First-principles data

In the lab, WCdBa2O6 (Fm-3m) shows a highest zone-centre phonon of 845 cm⁻¹ (powder, Raman).
Task: estimate the PBEsol, harmonic result for WCdBa2O6 (space group I4/m).
Answer: lowest Γ-point optical phonon frequency (PBEsol, negative if imaginary) 38 cm⁻¹, PBEsol maximum zone-center phonon frequency without the nonanalytic term 814 cm⁻¹, min ωph(q) over cell-doubling q (PBEsol, < 0 if imaginary) 48 cm⁻¹, most negative imaginary-mode wavenumber calculated with the PBEsol functional (0 if none) 0 cm⁻¹, maximum phonon frequency (PBEsol) 814 cm⁻¹ and centroid of the PBEsol phonon density of states 278 cm⁻¹

Q: What does PBEsol, harmonic give for RhRaO3 (space group P6_3/mmc)?
A: The lowest Γ-point optical phonon frequency (PBEsol, negative if imaginary) is -9 cm⁻¹, the PBEsol maximum zone-center phonon frequency without the nonanalytic term is 620 cm⁻¹, the min ωph(q) over cell-doubling q (PBEsol, < 0 if imaginary) is -30 cm⁻¹, the most negative imaginary-mode wavenumber calculated with the PBEsol functional (0 if none) is -30 cm⁻¹ and the maximum phonon frequency (PBEsol) is 626 cm⁻¹.

Q: What does PBEsol, harmonic give for GaBiO3 (space group Cm)?
A: The lowest Γ-point optical phonon frequency (PBEsol, negative if imaginary) is 74 cm⁻¹, the PBEsol maximum zone-center phonon frequency without the nonanalytic term is 631 cm⁻¹, the min ωph(q) over cell-doubling q (PBEsol, < 0 if imaginary) is 6 cm⁻¹, the most negative imaginary-mode wavenumber calculated with the PBEsol functional (0 if none) is 0 cm⁻¹, the maximum phonon frequency (PBEsol) is 702 cm⁻¹ and the centroid of the PBEsol phonon density of states is 307 cm⁻¹.

Task: estimate the PBEsol, harmonic result for ZrLi2F6 (space group P-31m).
Answer: lowest Γ-point optical phonon frequency (PBEsol, negative if imaginary) 161 cm⁻¹, PBEsol maximum zone-center phonon frequency without the nonanalytic term 571 cm⁻¹, min ωph(q) over cell-doubling q (PBEsol, < 0 if imaginary) 78 cm⁻¹, most negative imaginary-mode wavenumber calculated with the PBEsol functional (0 if none) 0 cm⁻¹, maximum phonon frequency (PBEsol) 620 cm⁻¹ and centroid of the PBEsol phonon density of states 286 cm⁻¹